Calculated properties

Q: What does DFT-PBE give for a 2D sheet of BiSbSeTe2 (remark: without LO-TO splitting)?
A: The highest phonon wavenumber at q = 0 (without LO–TO splitting) is 165 cm-1.

Task: estimate the SevenNet-l3i5 (machine-learned potential) result for TiHfSr2O6 [Pmm2] (remark: without LO-TO splitting).
Answer: highest phonon wavenumber at q = 0 (without LO–TO splitting) 741 cm-1

Q: What does PET-OMAD-S+D3(BJ) (machine-learned potential) give for GaCuSSe [Pmm2] (remark: without LO-TO splitting)?
A: The highest phonon wavenumber at q = 0 (without LO–TO splitting) is 331 cm-1.

In the lab, Ge (4-layer polytype, P63/mmc) at ambient pressure shows a highest zone-centre phonon of 299 cm⁻¹ (powder, Raman).
Task: estimate the AM05 result for lonsdaleite Ge (at p = 4.5 GPa) (remark: without LO-TO splitting).
Answer: highest phonon wavenumber at q = 0 (without LO–TO splitting) 309 cm-1

Task: estimate the DFT-PBEsol result for Y2ScAlO6 [P-6m2] (at 3 GPa) (remark: without LO-TO splitting).
Answer: highest phonon wavenumber at q = 0 (without LO–TO splitting) 842 cm-1

Task: estimate the DFT-PBE result for InLiTe2 [I4/mcm] (remark: without LO-TO splitting).
Answer: highest phonon wavenumber at q = 0 (without LO–TO splitting) 185 cm-1

Task: estimate the DFT-PBE result for CoSO4 [Cmcm] (at p = 3 GPa) (remark: without LO-TO splitting).
Answer: highest phonon wavenumber at q = 0 (without LO–TO splitting) 1153 cm-1

Task: estimate the PET-OMat-S (machine-learned potential) result for VCr4N5 [R-3m] (remark: without LO-TO splitting).
Answer: highest phonon wavenumber at q = 0 (without LO–TO splitting) 590 cm-1

Task: estimate the DFT (LDA) result for Ga2TeSe [P-6m2] (at p = 4 GPa) (remark: without LO-TO splitting).
Answer: highest phonon wavenumber at q = 0 (without LO–TO splitting) 321 cm-1

Task: estimate the PBE+D3(BJ) result for SnPbP2 [R3m] (remark: without LO-TO splitting).
Answer: highest phonon wavenumber at q = 0 (without LO–TO splitting) 368 cm-1

In experiments on ZnO (P63mc), the highest zone-centre phonon is 552 cm⁻¹ (the silent B1 mode, at 10 K, by inelastic neutron scattering, on a single crystal).
Q: What does SevenNet-l3i5+D3(BJ) (machine-learned potential) give for wurtzite ZnO [P63mc] (-1.6% biaxial strain in the (0001) plane) (remark: without LO-TO splitting)?
A: The highest phonon wavenumber at q = 0 (without LO–TO splitting) is 544 cm-1.

Task: estimate the revPBE+D3(BJ) result for In3PAsSb [Imm2] (remark: without LO-TO splitting).
Answer: highest phonon wavenumber at q = 0 (without LO–TO splitting) 297 cm-1

Task: estimate the DFT-PBEsol result for hexagonal Na3Sb (in the Na3Bi lattice) (remark: without LO-TO splitting).
Answer: highest phonon wavenumber at q = 0 (without LO–TO splitting) 187 cm-1

When unstrained GeTe (rhombohedral ferroelectric, R3m) is measured, the highest zone-centre phonon is 127 cm⁻¹ (Raman scattering).
Q: What does RPBE give for alpha-GeTe [R3m] (+2.4% uniaxial strain along [0001]) (remark: without LO-TO splitting)?
A: The highest phonon wavenumber at q = 0 (without LO–TO splitting) is 155 cm-1.

Q: What does PBE+D3(BJ) give for ZrSe2 [P-3m1] (+2% uniaxial strain along [1-100]) (remark: without LO-TO splitting)?
A: The highest phonon wavenumber at q = 0 (without LO–TO splitting) is 244 cm-1.

Q: What does Stillinger-Weber (force field) give for HgCd4Te5 [P3m1] (remark: without LO-TO splitting)?
A: The highest phonon wavenumber at q = 0 (without LO–TO splitting) is 204 cm-1.